With HISS+SOC, we obtain for a (010)-oriented film of ordered Mg0.5Hg0.5S (thickness: approx. 9 Å, indexing: ordered cell, substitution: Cd for outermost Hg) a theoretical band-gap energy of 2.78 eV.

Calculations on the (10-11) surface of Fe4Ni [R-3m] (4.2 Å film) with PBEsol+DMFT yield a theoretical band-gap energy of 0.00 eV.

Calculations on a (10-10)-oriented film of Y2Pt4InAl (slab thickness of about 8 Å) with HISS yield a theoretical band-gap energy of 0.00 eV.

With r²SCAN, we obtain for the tetragonal CoPt (101) surface [I4_1/amd] (10.0 Å thick layer) a theoretical band-gap energy of 0.00 eV. When bulk CoPt (phase not stated) is measured, the band gap is 0 eV (metallic, no gap).

With BEEF-vdW, we obtain for orthorhombic BaPdGaGe2 [Fmm2] a theoretical band-gap energy of 0.00 eV.

With HSE06, we obtain for the rhombohedral Ti2V2CN3 (11-20) surface [R-3m] (7.4 Å thick layer) a theoretical band-gap energy of 0.00 eV.

With PBEsol, we obtain for the orthorhombic BaY2NiO5 (100) surface [Immm] (7.5 Å thick layer) (remark: not the ground state; doubtful: two programs disagree under PBEsol) a theoretical band-gap energy of 0.49 eV. Measurements on bulk BaY2NiO5 (Immm) find a band gap of 2.3 eV (photoemission and inverse photoemission).

Calculations on the tetragonal Ag2InGaTe4 (100) surface [I-42m] (6.3 Å thick layer) with HSE06 yield a theoretical band-gap energy of 1.58 eV. Experiment gives AgGa0.5In0.5Te2 (alloy, I-42d) a band gap of 1.14 eV (film, optical absorption).

With PBEsol+DMFT, we obtain for orthorhombic FeCoNi4 [Pmm2] a theoretical band-gap energy of 0.00 eV.

With optPBE-vdW, we obtain for TaNb2WO8 [Imm2] a theoretical band-gap energy of 0.00 eV.

Calculations on monoclinic Sr4CdInSnSi [Cm] with PBEsol yield a theoretical band-gap energy of 0.00 eV.

With HSE06, we obtain for monoclinic BaSr3Mg2Si4O14 [Cm] a theoretical band-gap energy of 6.31 eV.